{"formula": "LiNaAl₂Se₄ (lithium sodium aluminum selenide)", "sg": "I4̄2m, No. 121", "xc": "PET-MAD-S 1.6 (machine-learned potential)", "average volume per atom [Å³ per atom]": 24.8}
{"formula": "Sr-Pd-Ga compound Sr₂PdGa₃", "sg": "Fmmm, No. 69", "xc": "PET-OMat-S (machine-learned potential)", "average volume per atom [Å³ per atom]": 26.3}
{"formula": "Mn-Fe-Pt-Ni compound MnFe₂PtNi₂", "sg": "C2/m, No. 12", "xc": "DFT (r2SCAN)", "average volume per atom [Å³ per atom]": 12.6}
{"formula": "ordered InP₀.₅Sb₀.₅", "sg": "P4̄m2, No. 115", "case": "6 GPa", "xc": "MACE-MPA-0 (machine-learned potential)", "average volume per atom [Å³ per atom]": 22.8}
{"formula": "La₃CuZrS₇ (lanthanum copper zirconium sulfide)", "sg": "P6₃, No. 173", "case": "+2.4% (101̄0) biaxial strain", "xc": "PET-MAD-S 1.6 (machine-learned potential)", "average volume per atom [Å³ per atom]": 24.5}
{"formula": "InGaAl₂Sb₄ (indium gallium aluminum antimonide)", "sg": "P222, No. 16", "xc": "OFR2", "average volume per atom [Å³ per atom]": 23.9}
{"formula": "Li2CdSiSe4", "sg": "I-42m", "xc": "rSCAN", "average volume per atom [Å³ per atom]": 23.9}
{"formula": "MoTlO₄ (molybdenum thallium oxide)", "sg": "Cmmm, No. 65", "xc": "DFT (PBEsol)", "average volume per atom [Å³ per atom]": 12.9}
{"formula": "ruthenium sesquisilicide", "sg": "P3̄m1, No. 164", "xc": "AM05", "average volume per atom [Å³ per atom]": 13.8, "experiment": "Ru2Si3 (P-4c2): volume = 13.47 Å³/atom (diffraction)"}
{"formula": "Hf4Cr2IrRh", "sg": "P4/mmm", "xc": "SevenNet-l3i5 (machine-learned potential)", "average volume per atom [Å³ per atom]": 17.1}
{"formula": "Zn₂Zr₃O₈ (zinc zirconium oxide)", "sg": "C2/m, No. 12", "xc": "rigid-ion Morse (force field)", "average volume per atom [Å³ per atom]": 13.0}
{"formula": "HgInGa4Se8", "sg": "P-42m", "case": "-0.5% biaxial strain in the (001) plane", "xc": "DFT (PBEsol)", "average volume per atom [Å³ per atom]": 25.7}
{"formula": "Mg3VNi4", "sg": "R-3m", "xc": "SevenNet-l3i5 (machine-learned potential)", "average volume per atom [Å³ per atom]": 13.6}
{"formula": "GaSF", "sg": "Amm2, No. 38", "xc": "rev-vdW-DF2", "remark": "doubtful: two programs disagree under rev-vdW-DF2", "average volume per atom [Å³ per atom]": 19.1}
{"formula": "Au₄Cu₄Ge (gold copper germanide)", "sg": "I4/mmm, No. 139", "xc": "DFT (r2SCAN)", "average volume per atom [Å³ per atom]": 15.0}
{"formula": "ordered Cd₀.₈Zn₀.₂Se", "sg": "I4̄, No. 82", "case": "-2.4% (001) biaxial strain", "xc": "hybrid DFT (HSE06)", "average volume per atom [Å³ per atom]": 27.2}
{"formula": "copper(II) telluride", "sg": "P4/nmm, No. 129", "xc": "rVV10", "average volume per atom [Å³ per atom]": 23.7, "experiment": "CuTe (Pmmn): volume = 21.37 Å³/atom (diffraction)"}
{"formula": "Zr₄S₆SeTe", "sg": "P3m1, No. 156", "xc": "rev-vdW-DF2", "average volume per atom [Å³ per atom]": 23.6}
{"formula": "ordered Hf₀.₅Zr₀.₅N", "sg": "R3̄m, No. 166", "xc": "DFT (PBEsol)", "average volume per atom [Å³ per atom]": 11.6}
{"formula": "Ta-V-Fe-Ru compound Ta₄V₂FeRu", "sg": "P4/mmm, No. 123", "xc": "DFT (PBEsol)", "average volume per atom [Å³ per atom]": 14.9}
{"formula": "Co-Al-Sn compound Co₅Al₄Sn", "sg": "P4/mmm, No. 123", "xc": "HISS", "remark": "doubtful: the cells may be in different spin or electronic states, so their differences needn't come from the stated change", "average volume per atom [Å³ per atom]": 11.6}
{"formula": "YbMnSb₂ (ytterbium manganese antimonide)", "sg": "P4/nmm, No. 129", "case": "parallel (FM) spin order", "xc": "DFT (r2SCAN)", "average volume per atom [Å³ per atom]": 23.5}
{"formula": "Nb2CrMn3Ru6", "sg": "C2/m", "xc": "PET-OMat-S (machine-learned potential)", "average volume per atom [Å³ per atom]": 14.3}
{"formula": "Ca-Cu-Sn compound CaCu₂Sn₂", "sg": "I4/mmm, No. 139", "xc": "r²SCAN-L", "average volume per atom [Å³ per atom]": 21.7}